{"compound": "HfTi2N3", "space_group": "P-3m1", "method": "PET-MAD-S 1.6 (machine-learned potential)", "arithmetic mean of the Voigt and Reuss shear moduli [GPa]": 147.1, "isotropic Young's modulus in the Voigt–Reuss–Hill (VRH) scheme [GPa]": 367.6, "elastic constant C11 [GPa]": 425.3, "elastic constant C12 [GPa]": 133.3, "elastic constant C13 [GPa]": 172.8, "elastic constant C33 [GPa]": 397.4}
{"compound": "CdSSeTe2Zn3", "space_group": "Cm", "method": "PET-OMAD-S (machine-learned potential)", "arithmetic mean of the Voigt and Reuss shear moduli [GPa]": 21.58, "isotropic Young's modulus in the Voigt–Reuss–Hill (VRH) scheme [GPa]": 57.14, "maximum zone-centre phonon frequency ω_max of the modelled cell [cm-1]": 264.7, "mixing enthalpy with respect to Cmm2 CdZn3Se2Te2 and Cmm2 CdZn3S2Te2 [meV atom⁻¹]": 0.828}
{"compound": "FeCoPd4", "space_group": "Cm", "method": "SevenNet-0 (machine-learned potential)", "arithmetic mean of the Voigt and Reuss shear moduli [GPa]": 35.43, "isotropic Young's modulus in the Voigt–Reuss–Hill (VRH) scheme [GPa]": 98.65, "maximum zone-centre phonon frequency ω_max of the modelled cell [cm-1]": 207.9, "polycrystalline Poisson's ratio ν (Hill average)": 0.392, "longitudinal sound speed in the polycrystalline material [km s⁻¹]": 4.345, "polycrystalline shear wave velocity [km s⁻¹]": 1.831}
{"compound": "AsIn4Sb3", "space_group": "P-43m", "method": "PBEsol", "remark": "doubtful", "arithmetic mean of the Voigt and Reuss shear moduli [GPa]": 13.29, "isotropic Young's modulus in the Voigt–Reuss–Hill (VRH) scheme [GPa]": 36.32, "elastic constant C11 [GPa]": 59.48, "elastic constant C12 [GPa]": 38.09, "elastic constant C44 [GPa]": 15.37, "polycrystalline Poisson's ratio ν (Hill average)": 0.366}
{"compound": "InGaN2 (indium gallium nitride)", "space_group": "C2/m", "method": "PET-OMat-S (machine-learned potential)", "arithmetic mean of the Voigt and Reuss shear moduli [GPa]": 65.81, "isotropic Young's modulus in the Voigt–Reuss–Hill (VRH) scheme [GPa]": 175.2}
{"compound": "InSc3O6 (indium scandium oxide)", "space_group": "R3", "method": "MACE-MPA-0 (machine-learned potential)", "arithmetic mean of the Voigt and Reuss shear moduli [GPa]": 76.41, "isotropic Young's modulus in the Voigt–Reuss–Hill (VRH) scheme [GPa]": 198.4, "elastic constant C11 [GPa]": 282.0, "elastic constant C12 [GPa]": 132.6, "elastic constant C13 [GPa]": 101.9, "elastic constant C33 [GPa]": 246.0}
{"compound": "BiSbSeTe2", "space_group": "R3m", "method": "SevenNet-0+D3(BJ) (machine-learned potential)", "arithmetic mean of the Voigt and Reuss shear moduli [GPa]": 11.88, "isotropic Young's modulus in the Voigt–Reuss–Hill (VRH) scheme [GPa]": 32.46, "elastic constant C11 [GPa]": 60.14, "elastic constant C12 [GPa]": 30.64, "elastic constant C13 [GPa]": 32.52, "elastic constant C33 [GPa]": 51.60}
{"compound": "Co2PtAl intermetallic", "space_group": "I4/mmm", "method": "EAM (force field)", "arithmetic mean of the Voigt and Reuss shear moduli [GPa]": 53.05, "isotropic Young's modulus in the Voigt–Reuss–Hill (VRH) scheme [GPa]": 144.6, "elastic constant C11 [GPa]": 220.6, "elastic constant C12 [GPa]": 147.3, "elastic constant C13 [GPa]": 157.5, "elastic constant C33 [GPa]": 208.8}
{"compound": "zinc-blende GeSi", "method": "optB86b-vdW", "arithmetic mean of the Voigt and Reuss shear moduli [GPa]": 53.73, "isotropic Young's modulus in the Voigt–Reuss–Hill (VRH) scheme [GPa]": 130.4, "alloy formation energy referenced to the Fd-3m phases of germanium and silicon [meV atom⁻¹]": 37.37, "polycrystalline Poisson's ratio ν (Hill average)": 0.214, "longitudinal sound speed in the polycrystalline material [km s⁻¹]": 6.226, "polycrystalline shear wave velocity [km s⁻¹]": 3.756}
{"compound": "WO3 (tungsten oxide)", "space_group": "Cmcm", "method": "r2SCAN", "arithmetic mean of the Voigt and Reuss shear moduli [GPa]": 69.17, "isotropic Young's modulus in the Voigt–Reuss–Hill (VRH) scheme [GPa]": 181.2, "polycrystalline Poisson's ratio ν (Hill average)": 0.310, "longitudinal sound speed in the polycrystalline material [km s⁻¹]": 6.037, "polycrystalline shear wave velocity [km s⁻¹]": 3.169, "θD^el [K]": 438.1, "experimental value": "WO3 (phase not stated): Debye temperature = 380 K (1 to 55 K, calorimetric, heat capacity)"}
{"compound": "W2MoS4Se2", "space_group": "Cm", "method": "PET-OMat-S+D3(BJ) (machine-learned potential)", "arithmetic mean of the Voigt and Reuss shear moduli [GPa]": 36.44, "isotropic Young's modulus in the Voigt–Reuss–Hill (VRH) scheme [GPa]": 89.77, "polycrystalline Poisson's ratio ν (Hill average)": 0.232}
{"compound": "antiferrodistortive O3SrTi", "method": "rigid-ion Morse (force field)", "remark": "doubtful", "arithmetic mean of the Voigt and Reuss shear moduli [GPa]": 96.28, "isotropic Young's modulus in the Voigt–Reuss–Hill (VRH) scheme [GPa]": 242.7, "elastic constant C11 [GPa]": 316.3, "elastic constant C12 [GPa]": 64.47, "elastic constant C13 [GPa]": 125.9, "elastic constant C33 [GPa]": 255.3, "experimental value": "O3SrTi (Pm-3m): Young's modulus = 285 GPa; O3SrTi (perovskite, Pm-3m): shear modulus = 116.78 GPa (298 K, Hill average of single-crystal elastic constants, ultrasonic pulse)"}
{"compound": "AlBP4Sc2", "space_group": "Cm", "method": "PET-OMat-S (machine-learned potential)", "arithmetic mean of the Voigt and Reuss shear moduli [GPa]": 28.95, "isotropic Young's modulus in the Voigt–Reuss–Hill (VRH) scheme [GPa]": 76.96, "maximum zone-centre phonon frequency ω_max of the modelled cell [cm-1]": 555.5, "polycrystalline Poisson's ratio ν (Hill average)": 0.329, "longitudinal sound speed in the polycrystalline material [km s⁻¹]": 6.479, "polycrystalline shear wave velocity [km s⁻¹]": 3.270}
{"compound": "YSc2N3", "space_group": "I4/mmm", "method": "PET-OMAD-S (machine-learned potential)", "arithmetic mean of the Voigt and Reuss shear moduli [GPa]": 145.6, "isotropic Young's modulus in the Voigt–Reuss–Hill (VRH) scheme [GPa]": 345.1, "elastic constant C11 [GPa]": 377.8, "elastic constant C12 [GPa]": 91.12, "elastic constant C13 [GPa]": 80.43, "elastic constant C33 [GPa]": 382.9}
{"compound": "Zr4AsP7", "space_group": "Pm", "method": "PET-OMat-S (machine-learned potential)", "arithmetic mean of the Voigt and Reuss shear moduli [GPa]": 80.26, "isotropic Young's modulus in the Voigt–Reuss–Hill (VRH) scheme [GPa]": 196.6, "maximum zone-centre phonon frequency ω_max of the modelled cell [cm-1]": 371.9, "mixing enthalpy with respect to Pnma ZrAs2 and Pnma ZrP2 [meV atom⁻¹]": 14.22}
{"compound": "MgZnO2 (magnesium zinc oxide)", "space_group": "R3m", "method": "SevenNet-l3i5 (machine-learned potential)", "arithmetic mean of the Voigt and Reuss shear moduli [GPa]": 42.43, "isotropic Young's modulus in the Voigt–Reuss–Hill (VRH) scheme [GPa]": 114.0, "elastic constant C11 [GPa]": 199.1, "elastic constant C12 [GPa]": 92.61, "elastic constant C13 [GPa]": 74.79, "elastic constant C33 [GPa]": 211.1}
{"compound": "zinc-blende GaP", "space_group": "F-43m", "method": "GFN1-xTB (tight binding)", "arithmetic mean of the Voigt and Reuss shear moduli [GPa]": 34.14, "isotropic Young's modulus in the Voigt–Reuss–Hill (VRH) scheme [GPa]": 87.99, "elastic constant C11 [GPa]": 102.2, "elastic constant C12 [GPa]": 52.89, "elastic constant C44 [GPa]": 42.43, "maximum zone-centre phonon frequency ω_max of the modelled cell [cm-1]": 314.2, "experimental value": "shear modulus = 55.3 GPa (isotropic average of measured elastic constants), Young's modulus = 140 GPa, C11 = 141.2 GPa (cubic ZnS structure), C12 = 62.03 GPa, C44 = 70.47 GPa (single crystal, 300 K)"}
{"compound": "CdGeLi2O4", "space_group": "Pmn21", "method": "MACE-MPA-0 (machine-learned potential)", "arithmetic mean of the Voigt and Reuss shear moduli [GPa]": 36.82, "isotropic Young's modulus in the Voigt–Reuss–Hill (VRH) scheme [GPa]": 95.68}
{"compound": "MgCu3 intermetallic", "space_group": "R-3m", "method": "PET-OMAD-S (machine-learned potential)", "arithmetic mean of the Voigt and Reuss shear moduli [GPa]": 30.67, "isotropic Young's modulus in the Voigt–Reuss–Hill (VRH) scheme [GPa]": 83.57, "elastic constant C11 [GPa]": 155.2, "elastic constant C12 [GPa]": 70.35, "elastic constant C13 [GPa]": 64.27, "elastic constant C33 [GPa]": 207.3}
{"compound": "MgIn2SnN4 (magnesium indium tin nitride)", "space_group": "Pm", "method": "MACE-MPA-0 (machine-learned potential)", "arithmetic mean of the Voigt and Reuss shear moduli [GPa]": 55.86, "isotropic Young's modulus in the Voigt–Reuss–Hill (VRH) scheme [GPa]": 145.6, "maximum zone-centre phonon frequency ω_max of the modelled cell [cm-1]": 599.9}
{"compound": "AsAuCu2S4", "space_group": "P-42m", "method": "PET-OMat-S (machine-learned potential)", "arithmetic mean of the Voigt and Reuss shear moduli [GPa]": 19.41, "isotropic Young's modulus in the Voigt–Reuss–Hill (VRH) scheme [GPa]": 53.32, "elastic constant C11 [GPa]": 87.84, "elastic constant C12 [GPa]": 63.87, "elastic constant C13 [GPa]": 61.42, "elastic constant C33 [GPa]": 83.46}
{"compound": "Ge2N4Sn", "space_group": "Pm", "method": "PET-OMAD-S (machine-learned potential)", "arithmetic mean of the Voigt and Reuss shear moduli [GPa]": 32.24, "isotropic Young's modulus in the Voigt–Reuss–Hill (VRH) scheme [GPa]": 87.52, "maximum zone-centre phonon frequency ω_max of the modelled cell [cm-1]": 860.5}
{"compound": "Pd2PtNi12 intermetallic", "space_group": "C2/m", "method": "MACE-MPA-0 (machine-learned potential)", "arithmetic mean of the Voigt and Reuss shear moduli [GPa]": 88.10, "isotropic Young's modulus in the Voigt–Reuss–Hill (VRH) scheme [GPa]": 231.4, "maximum zone-centre phonon frequency ω_max of the modelled cell [cm-1]": 268.5, "mixing enthalpy with respect to R-3m PdNi4 and R-3m PtNi4 [meV atom⁻¹]": -1.703, "polycrystalline Poisson's ratio ν (Hill average)": 0.313, "longitudinal sound speed in the polycrystalline material [km s⁻¹]": 5.628}
{"compound": "Bi4S3Sb4Se3Te6", "space_group": "Pm", "method": "PET-OMAD-S+D3(BJ) (machine-learned potential)", "arithmetic mean of the Voigt and Reuss shear moduli [GPa]": 22.18, "isotropic Young's modulus in the Voigt–Reuss–Hill (VRH) scheme [GPa]": 57.67, "maximum zone-centre phonon frequency ω_max of the modelled cell [cm-1]": 231.1, "mixing enthalpy with respect to R3m Bi2Sb2S3Te3 and R3m Bi2Sb2Se3Te3 [meV atom⁻¹]": 3.963, "polycrystalline Poisson's ratio ν (Hill average)": 0.300}
{"compound": "ZnGeN2", "space_group": "R3m", "method": "PET-MAD-S 1.6 (machine-learned potential)", "arithmetic mean of the Voigt and Reuss shear moduli [GPa]": 88.71, "isotropic Young's modulus in the Voigt–Reuss–Hill (VRH) scheme [GPa]": 224.6, "elastic constant C11 [GPa]": 304.5, "elastic constant C12 [GPa]": 107.5, "elastic constant C13 [GPa]": 71.06, "elastic constant C33 [GPa]": 330.6}
{"compound": "HfCl4", "space_group": "P2/c", "method": "PET-OMat-S+D3(BJ) (machine-learned potential)", "arithmetic mean of the Voigt and Reuss shear moduli [GPa]": 6.05, "isotropic Young's modulus in the Voigt–Reuss–Hill (VRH) scheme [GPa]": 15.41}
{"compound": "Cs2KScH6 (cesium potassium scandium hydride)", "space_group": "Fm-3m", "method": "MACE-MPA-0 (machine-learned potential)", "arithmetic mean of the Voigt and Reuss shear moduli [GPa]": 13.54, "isotropic Young's modulus in the Voigt–Reuss–Hill (VRH) scheme [GPa]": 32.10, "elastic constant C11 [GPa]": 37.40, "elastic constant C12 [GPa]": 6.77, "elastic constant C44 [GPa]": 12.48, "maximum zone-centre phonon frequency ω_max of the modelled cell [cm-1]": 1276}
{"compound": "HfN8Si3Zr2", "space_group": "Pm", "method": "PBEsol", "arithmetic mean of the Voigt and Reuss shear moduli [GPa]": 39.40, "isotropic Young's modulus in the Voigt–Reuss–Hill (VRH) scheme [GPa]": 106.1, "maximum zone-centre phonon frequency ω_max of the modelled cell [cm-1]": 946.6, "polycrystalline Poisson's ratio ν (Hill average)": 0.346, "longitudinal sound speed in the polycrystalline material [km s⁻¹]": 5.757, "polycrystalline shear wave velocity [km s⁻¹]": 2.791}
{"compound": "TiNbGe4 (titanium niobium germanide)", "space_group": "F222", "method": "PET-OMAD-S (machine-learned potential)", "arithmetic mean of the Voigt and Reuss shear moduli [GPa]": 94.51, "isotropic Young's modulus in the Voigt–Reuss–Hill (VRH) scheme [GPa]": 228.5, "polycrystalline Poisson's ratio ν (Hill average)": 0.209, "longitudinal sound speed in the polycrystalline material [km s⁻¹]": 5.811, "polycrystalline shear wave velocity [km s⁻¹]": 3.525, "θD^el [K]": 463.2}
{"compound": "AlN (aluminum nitride)", "space_group": "Fm-3m", "method": "vdW-DF2", "arithmetic mean of the Voigt and Reuss shear moduli [GPa]": 179.5, "isotropic Young's modulus in the Voigt–Reuss–Hill (VRH) scheme [GPa]": 418.9, "elastic constant C11 [GPa]": 325.8, "elastic constant C12 [GPa]": 151.4, "elastic constant C44 [GPa]": 289.9, "polycrystalline Poisson's ratio ν (Hill average)": 0.167, "experimental value": "AlN (P63mc): shear modulus = 131 GPa (ceramic, average over several tests, plate impact tests); AlN (hexagonal, P63mc): Young's modulus = 310 GPa, Poisson's ratio = 0.25 (ceramic)"}
{"compound": "Hg4ZnTe5 (mercury zinc telluride)", "space_group": "I-4m2", "method": "PBE", "remark": "doubtful", "arithmetic mean of the Voigt and Reuss shear moduli [GPa]": 13.69, "isotropic Young's modulus in the Voigt–Reuss–Hill (VRH) scheme [GPa]": 36.42, "elastic constant C11 [GPa]": 57.33, "elastic constant C12 [GPa]": 19.82, "elastic constant C13 [GPa]": 29.93, "elastic constant C33 [GPa]": 46.98}
{"compound": "Cs4AgAu3O4 (cesium silver gold oxide)", "space_group": "Fmm2", "method": "r2SCAN+rVV10", "arithmetic mean of the Voigt and Reuss shear moduli [GPa]": 10.85, "isotropic Young's modulus in the Voigt–Reuss–Hill (VRH) scheme [GPa]": 28.94, "maximum zone-centre phonon frequency ω_max of the modelled cell [cm-1]": 545.9, "mixing enthalpy with respect to I4/mmm CsAuO and I4/mmm CsAgO [meV atom⁻¹]": -4.952, "polycrystalline Poisson's ratio ν (Hill average)": 0.333, "longitudinal sound speed in the polycrystalline material [km s⁻¹]": 2.511}